Simulation summary

PET-OMat-S (machine-learned potential) predicts that AgGe₂As₃ (Cc) has a formation energy of 0.0 eV/atom.
HSE06+D3 gives C4Cl4S3 (P-1) (+0.75% biaxial strain in the (001) plane) a cell volume per atom of 23 Å^3/atom. When unstrained C4Cl4S3 (P-1) is measured, the volume is 21.18 Å³/atom (180 K, diffraction).
DFT-HSE06 gives BaTeWO₆ (P3) a computed band gap of 4.4 eV.
DFT-HSE06 gives CeIrGe3 (I4mm) a computed band gap of 0.0 eV. In the lab, CeIrGe3 (I4mm) shows a band gap of 0 eV (BaNiSn3 type, a metal, no gap).
DFT-PBEsol predicts that Al₃Ir₂Ta (P4/mmm) has a cell volume per atom of 14 Å^3/atom.
DFT (LDA) predicts that Hg3SeTe2 (I-4m2) has a wavenumber of the lowest-lying optical phonon at the Brillouin zone centre (negative if imaginary) of 29.26 cm⁻¹.
MACE-MPA-0 (machine-learned potential) gives TaW4Cr4 (I4/mmm) (-2% biaxial strain in the (001) plane) a cell volume per atom of 14 Å^3/atom.
DFT-r2SCAN gives Y6WO12 (R-3) (at 8 GPa) a median photon energy of the optical transitions of 9.369 eV.
mBEEF gives AuFe (P4/mmm) a cell volume per atom of 15 Å^3/atom.
PET-OMat-S (machine-learned potential) gives ordered Ta₀.₅Nb₀.₅Pt₂ (P3̄m1) a cell volume per atom of 17 Å^3/atom.
DFT-PBEsol predicts that C22H25Br2NO2S2Ge (P-1) has a directional harmonic mean hole mass ⟨1/m_h*⟩⁻¹ of 3.268 m₀.
DFT-r2SCAN predicts that epsilon-iron monosilicide (under 4 GPa pressure) has a unit-cell parameter a of 4.382 Å, a mass per unit volume of 6.627 g/cm³, a mean nearest-neighbour (NN) spacing of 2.247 Å, a distance from iron to the closest atom in its first coordination shell of 2.247 Å, a largest Fe–ligand distance in the first coordination shell of 2.688 Å and a relative volume variation of -1.562 %. Experiment gives FeSi (cubic, P213) at ambient pressure a = 4.489 Å and a density of 6.09 g/cm³ (theoretical density).
DFT-HSE06 predicts that Ni₄PtCoMn₄ (P4/m) (remark: not the ground state) has a magnetic moment per atom of 2.0 μB per atom.
MACE-MPA-0 (machine-learned potential) gives MnCuNaSe₂ (Cm) a cell volume per atom of 21 Å^3/atom.
DFT (LDA) predicts that MeCN (C₂H₃N) (P2₁/c) has a cell volume per atom of 9 Å^3/atom. Measurements on C2H3N (P21/c) find a volume of 11.06 Å³/atom (201 K, diffraction).
DFT-r2SCAN gives CmCl₃ (P6₃/m) (strained +1.2% in shear between [112̄0] and [11̄00]) (remark: without LO-TO splitting) a highest optical phonon frequency at Γ of 263 cm⁻¹.